hexagonal PaPt3 (0001) surface (space group P63/mmc), slab thickness = 10.1 Å
functional: r2SCAN+SOC
density of states within about 0.2 eV of the Fermi level: 0.671 states/eV per atom

rhombohedral ordered Al0.5In1.5S3 (space group R3)
functional: HSE06@PBE
calculated band gap: 1.94 eV

CoCu2 (space group P-3m1), (0001) surface, 6.3 Å film
functional: revPBE
surface energy: 1.67 J/m2

monoclinic Mg2SnBr6 (space group C2/m), 2D form, N = 2 layers
functional: PET-MAD-S 1.6+D3(BJ) (machine-learned potential)
cleavage energy: 0.18 J/m2

Ca3GaAl2Sb (space group Imm2), (100) surface, 4.3 Å film
functional: r2SCAN+D3(BJ)-ATM
work function: 3.64 eV

SrSnS3 (space group Pnma), (010) surface, 5.8 Å film
functional: PBEsol
surface energy: 0.55 J/m2

tetragonal ordered Hf0.5Zr0.5O2 (space group I-4m2)
functional: GLLB-SC
mean electron mass: 0.82 m_e

tetragonal HfCoNiSi2 (space group I-4m2)
functional: PBEsol
net moment: 0.02 μB/atom

B1 KCl
functional: PBE
calculated smallest direct gap: 5.317 eV
experiment: band gap = 8.4 eV (rocksalt)

hexagonal BiTeCl (space group P63mc), 2D form, 1 layer thick
functional: r2SCAN+D3(BJ)
calculated smallest direct gap: 2.221 eV
experiment: BiTeCl (P63mc): band gap = 0.77 eV (an absorption edge that doping may raise slightly, at 5 K, by infrared transmission, on thin flakes)

hexagonal Na2LiSn (space group P63/mmc)
functional: LDA
remark: without LO-TO splitting
top optical phonon: 315 cm-1

tetragonal Y3Au2 (space group P4/mbm)
functional: PBEsol
volume: 24.3 Å³/atom
experiment: volume = 25.38 Å³/atom (293 K, diffraction)

trigonal MoSeTe (space group P-3m1)
functional: rev-vdW-DF2
volume: 22.9 Å³/atom

rhombohedral ordered Ge0.5Sn0.5S0.5Se0.5 (11-20) surface (space group R3m), slab thickness = 4.0 Å
functional: LDA
calculated smallest direct gap: 1.530 eV

cubic MoAl12 (001) surface (space group Im-3), slab thickness = 3.8 Å
functional: PBEsol
work function: 4.22 eV

orthorhombic Ti2GeO6 (space group C222)
functional: PBE
volume: 19.2 Å³/atom

monoclinic Pd3PtGeSi3 (space group Pm)
functional: PBE
density of states within about 0.4 eV of the Fermi level: 0.265 states/eV per atom

rock-salt MgSe, neutral Cu_i center, supercell size: 32 atoms
functional: mBJ
calculated widest gap near the Fermi level: 2.603 eV
calculated gap between filled and empty levels: 0.000 eV
experiment: undoped MgSe (zinc blende, F-43m): band gap = 4.05 eV (300 K)

Sb4SeTe5 (space group C2/m), (010) surface, 4.2 Å film
functional: PBE
surface energy: 0.14 J/m2

Ge3SSeTe (space group Cm), neutral S interstitial, under -1.5% of biaxial strain in the (11-20) plane, 24-atom cell
functional: PBE
largest shift of a host atom: 1.031 Å

In4As3P (space group P-43m), Se substituting for P, 1 in 4
functional: PBE
lattice constant a: 6.168 Å
mean distance from the doped site to its 4 nearest neighbours: 2.804 Å
change in volume per atom: 1.672 %

monoclinic BaSrZrRuO6 (space group Cm)
functional: PBE
calculated band gap: 0.00 eV

rhombohedral Zr2V3Fe (space group R-3m), Sc_Zr center, doped with 12.5% scandium
functional: PBEsol
density of states within about 0.4 eV of the Fermi level: 1.019 states/eV per atom

monoclinic VMoPt4 (100) surface (space group C2/m), slab thickness = 4.2 Å
functional: MACE-MPA-0 (machine-learned potential)
surface energy: 2.02 J/m2